Computed values

| Compound | Symmetry | Case | Theory | Result | experiment |
|---|---|---|---|---|---|
| wurtzite ZnS | P63mc | started as wurtzite | PBE | volume per atom 20.2 Å3/atom | volume = 19.81 Å³/atom (diffraction) |
| Sn4S3Se5 | Cm | Cm order with 50% unlike pairs | PBE+D3(BJ) | ΔE relative to the Cm ordered structure (46% unlike pairs) 0.825 meV atom⁻¹ | - |